First-principles data

Crystal	Space group	System	Method	Remark	Result	measured
Mo6SnSi	P4/mmm	-	r2SCAN meta-GGA	-	lattice constant a 4.351 angstrom; cell parameter along the c axis 6.625 angstrom; D_calc 9.566 g/cc; average nearest-neighbor distance 2.698 angstrom	-
C4H5NO4S	P-1	-	rVV10	-	volume 9.9 Å³ per atom	volume 10.29 Å³/atom (150 K, diffraction)
B2 MgO	-	-	rSCAN	-	volume 9.0 Å³ per atom	MgO (Fm-3m): volume 9.34 Å³/atom (296 K, diffraction)
Ga4Al4Se7S	P3m1	-	HSE06+D3	-	calculated VBM–CBM gap 1.95 eV	-
Pd₂InTe	P6̄m2	-	BLYP	-	enthalpy of formation -0.37 eV per atom	-
TaWV₂Se₈	Imm2	non-spin-polarized	r2SCAN+D3(BJ)	-	volume 20.4 Å³ per atom	-
Zn₃P₂O₈	P1̄	uniaxially strained by -1.5% along [010]	evGW0@PBEsol	-	calculated smallest valence-to-conduction band gap at the same k-point 6.441 eV	-
MgBi₂O₆	P4₂/mnm	uniaxially strained by +1.5% along [110]	HSE06 hybrid DFT	-	calculated smallest valence-to-conduction band gap at the same k-point 1.012 eV	unstrained MgBi2O6 (trirutile, P42/mnm): band gap 1.61 eV
Hf₂ZrS₄Te₂	P3̄m1	-	r2SCAN+rVV10	-	enthalpy of formation -1.56 eV per atom	-
Ba₂CuFeO₃S	P4/nmm	-3.6% (100) biaxial strain	PBEsol+DMFT	-	largest long-lived d-shell local moment in the paramagnetic state 4.664 μB; largest instantaneous d-shell moment m_inst 4.695 μB	-
rock-salt ZnO	Fm3̄m	uniaxially strained by +1.5% along [001]	GGA-PBEsol	-	strain energy 0.714 meV atom⁻¹; uniaxial tensile stress (negative in compression) 2.013 GPa	-
U₂NiCdSn₂	P6̄m2	-	PET-OMat-S (machine-learned potential)	-	elastic stiffness constant C44 60.16 GPa; VRH Poisson's ratio 0.305; longitudinal wave velocity of the polycrystalline aggregate 3.418 km/s; isotropic aggregate VS 1.812 km/s; Debye temperature derived from elastic moduli 216.4 K	-
Ni₃Ag₂PtCu₉	Cm	-	vdW-DF-C09	doubtful: the smearing may have much effect on the result	magnetic moment 0.00 μ_B/atom	-
Ba2BiI	P4/mmm	-	GGA-PBEsol	-	elastic stiffness constant C13 5.67 GPa; elastic stiffness constant C33 81.01 GPa; elastic stiffness constant C44 7.46 GPa; VRH Poisson's ratio 0.281; longitudinal wave velocity of the polycrystalline aggregate 2.734 km/s; isotropic aggregate VS 1.508 km/s	-
AuNbN2	R-3m	-	PET-OMAD-S (machine-learned potential)	-	elastic stiffness constant C44 21.54 GPa; VRH Poisson's ratio 0.375	-
C₁₈H₁₀Cl₂O₂S₂	P1̄	-	r2SCAN+D3(BJ)	doubtful: two programs disagree under rVV10	lattice constant a 3.826 angstrom	a = 3.861, b = 8.825, c = 11.232 Å (single crystal, 130 K, single-crystal X-ray diffraction, on the paper's own axes)
BaRh₂Sn	P6₃/mmc	-2% (101̄0) biaxial strain	PET-MAD-S 1.6 (machine-learned potential)	-	volume 24.8 Å³ per atom	-
half-Heusler TiPtGe	F4̄3m	uniaxially strained by +0.75% along [110]	TASK	-	orientationally averaged effective hole mass (harmonic average) 0.576 m₀	-
Mn2Sn	P-62m	-	SCAN+rVV10	-	magnetic moment 2.28 μ_B/atom	Mn2Sn (P63/mmc): saturation moment per atom 0.9 μB
AuGaS₂	P4₂/m	-	TASK	-	calculated smallest valence-to-conduction band gap at the same k-point 4.168 eV	-
GeHfO₃	Pm3̄m	external pressure of 6 GPa	HSE06 hybrid DFT	-	volume 13.1 Å³ per atom	-
LaNbP₂	R3̄m	lattice parameters set to LaHfP₂ values	PET-MAD-S 1.6 (machine-learned potential)	-	elastic stiffness constant C44 74.84 GPa; VRH Poisson's ratio 0.220; longitudinal wave velocity of the polycrystalline aggregate 5.338 km/s; isotropic aggregate VS 3.197 km/s; Debye temperature derived from elastic moduli 375.9 K	-
SiSb4Se7	P-3m1	-	BEEF-vdW	-	volume 28.3 Å³ per atom	-
CuSnSb2	I-42d	at 4.5 GPa	WC	-	volume 27.6 Å³ per atom	-
TaC	P6₃mc	lattice parameters set to TaN values	GGA-PBEsol	doubtful	mean magnitude of the group velocity on the Fermi surface 3.922 10⁵ m/s	-
BaSr2CdTe4	P2/m	-	WC	-	volume 35.2 Å³ per atom	-
HfTiMo2O10	P-1	-	GGA-PBEsol	-	Debye temperature derived from elastic moduli 311.7 K	-
Cu₂HgPbS₃Se	Cc	-	r2SCAN meta-GGA	-	mean density of states in a window of roughly ±0.4 eV centred on EF 0.381 states/eV per atom; ΔE relative to the Cm configuration 2.310 meV atom⁻¹	-
K₂RuF₆	P3̄m1	-	rSCAN	-	mean density of states in a window of roughly ±0.2 eV centred on EF 0.585 states/eV per atom; spin polarisation of the electronic states near the Fermi level -100 %; largest atomic spin magnetic moment 1.176 μB	-
FePtPd₃Ni₃	Pmm2	-	GGA-PBEsol	-	calculated VBM–CBM gap 0.00 eV	-
V₂Mn₃CoSi₂	R3m	-	GGA-PBEsol	-	incompressibility 270 GPa	-
Pb₇SiC₄	P3m1	external pressure of 2 GPa	r2SCAN+rVV10	-	calculated VBM–CBM gap 0.00 eV	-